Computed values

WCl4 (C2/m) / revPBE+D3 / calculated least direct gap 0.23 eV
α-MnSO4 / revPBE / volume 13.2 Å³ per atom [experimental value: volume = 12.09 Å³/atom (diffraction)]
Cr2FeO4 (Fd-3m, no. 227) / HSEsol / spin moment of Fe 3.30 μB / spin moment of Cr 2.44 μB
pyrochlore Hf2La2O7 (Fd-3m, no. 227) / revPBE / energy of formation -3.37 eV per atom
BeBr2 (Ibam) / vdW-DF2 / lattice constant a 5.648 Å / lattice constant b 10.600 Å / lattice constant c 5.699 Å [experimental value: a = 5.569, b = 10.405, c = 5.543 Å (diffraction, on the paper's own axes)]
Cs2Hg3I8 (Cm) / BEEF-vdW / volume 52.9 Å³ per atom [experimental value: volume = 45.23 Å³/atom (294 K, diffraction)]
InTlP2Se6 (P-1, no. 2), geometry optimized at the r²SCAN+rVV10 level / G0W0@r2SCAN / calculated band gap 2.48 eV
AlPrO3 (R-3c, no. 167) / vdW-DF2 / elastic constant C33 372 GPa / elastic constant C44 105 GPa / elastic constant C66 110 GPa
ZnBi2B2O7 (Pba2, no. 32) / HSE06 / calculated least direct gap 3.97 eV
rock-salt LaN / LDA / energy of formation -1.52 eV per atom [experimental value: formation enthalpy = -303.3 kJ/mol, or -1.572 eV/atom (298 K, Barin thermochemical tables)]
kagome metal Bi5Ti3Cs / r2SCAN+D3 / isotropic shear modulus 17.7 GPa / isotropic Young's modulus 44.8 GPa / isotropic Poisson's ratio 0.264 / elastic constant C11 90.1 GPa / elastic constant C12 38.8 GPa / elastic constant C13 15.1 GPa
WAl6Ca4O16 (I-43m, no. 217) / optB86b-vdW / energy of formation -3.08 eV per atom
B2 AlRh / revPBE+D3 / volume 12.8 Å³ per atom
hexagonal GaInO3 / optB86b-vdW / volume 11.8 Å³ per atom [experimental value: volume = 11.42 Å³/atom (diffraction)]
CsSbSe2 (P21/c, no. 14) / vdW-DF3-opt2 / volume 34.9 Å³ per atom [experimental value: volume = 35.65 Å³/atom (diffraction)]
α-SeO2 / r2SCAN+D4 / energy of formation -0.74 eV per atom [experimental value: formation enthalpy = -230 kJ/mol (298 K)]
PtSe2 (P-3m1, no. 164) / revTPSS / lattice constant a 3.733 Å / lattice constant c 5.313 Å [experimental value: a = 3.728, c = 5.081 Å (1T)]
Mn2O3 (Pbca, no. 61) / r2SCAN0 / calculated least direct gap 3.34 eV [experimental value: Mn2O3 (ζ, perovskite, P-1): band gap = 0.45 eV (direct)]
cubic InP (F-43m, no. 216) / optB86b-vdW / isotropic shear modulus 30.6 GPa / isotropic Young's modulus 78.9 GPa / isotropic Poisson's ratio 0.291 / elastic constant C11 89.3 GPa / elastic constant C12 49.8 GPa / elastic constant C13 49.8 GPa [experimental value: shear modulus = 34.3 GPa (isotropic average of measured elastic constants), Young's modulus = 89 GPa, Poisson's ratio = 0.369 (zincblende, 300 K, stress and strain within {111} plane; derived from measured elastic constants, ultrasonic wave velocity), C11 = 102.2 GPa (single crystal, 298 K), C12 = 57.6 GPa (single crystal, 298 K)]
LiYF4 (I41/a) / revPBE+D3 / isotropic shear modulus 32.1 GPa / isotropic Young's modulus 84.8 GPa / isotropic Poisson's ratio 0.320 / elastic constant C11 118 GPa / elastic constant C12 50.3 GPa / elastic constant C13 56.4 GPa [experimental value: shear modulus = 35 GPa (Voigt average of ultrasonic elastic constants), Young's modulus = 75 GPa, Poisson's ratio = 0.33 (tetragonal), C11 = 121 GPa (ultrasonic), C12 = 60.9 GPa (ultrasonic), C13 = 52.6 GPa (ultrasonic)]
chalcopyrite CuGaTe2 (I-42d) / PET-OMAD, Reuss's bound at 300 K, on a structure that the potential relaxed and DFT didn't / bulk modulus 52 GPa [experimental value: bulk modulus = 44 GPa (chalcopyrite)]
K3Cr2P3S12 (P21/c), on the r2SCAN+rVV10 structure / HSE06 / calculated band gap 3.09 eV
Cs3Sb2I9 (P-3m1) / revPBE+D3 / energy of formation -0.90 eV per atom
NaCl-type CaSe / PET-MAD, harmonic, on a structure that the potential relaxed and DFT didn't / TO phonon at Γ 178 cm⁻¹ [experimental value: zone-centre TO phonon = 168 cm⁻¹]
antigorite m = 17 (Mg48Si34O147H62) / r2SCAN+D3 / lattice constant a 7.190 Å / lattice constant b 9.204 Å / lattice constant c 43.235 Å / cell angle β 91.16 degrees
D022 Pt3V / r2SCAN+D4 / energy of formation -0.52 eV per atom [experimental value: formation enthalpy = -110 kJ/mol (direct synthesis calorimetry at 1473 K)]
BN (F-43m) / B3LYP / volume 5.9 Å³ per atom [experimental value: volume = 5.91 Å³/atom (diffraction)]
chalcopyrite SnCdP2 / BEEF-vdW / volume 26.6 Å³ per atom
SbSeI (Pnma, no. 62) / HSEsol / highest phonon at Γ with LO-TO splitting 231 cm⁻¹
fluorite-type LaH2 (Fm-3m) / LDA / energy of formation -0.75 eV per atom [experimental value: formation enthalpy = -48.3 kcal/mol (298 K)]
cubic Laves phase V2Hf / PBE+D3 / spin moment of V 0.00 μB
Ga5Gd3O12 (Ia-3d, no. 230) / revPBE / longitudinal speed of sound 5.96 km/s / transverse speed of sound 3.31 km/s / Debye temperature 473 K [experimental value: longitudinal speed of sound = 6.393 km/s (garnet, single crystal, 298 K, Hill average of single-crystal constants, adiabatic, ultrasonic pulse), transverse speed of sound = 3.528 km/s (garnet, single crystal, 293 K, Hill average of single-crystal constants, adiabatic, ultrasonic pulse), Debye temperature = 520 K]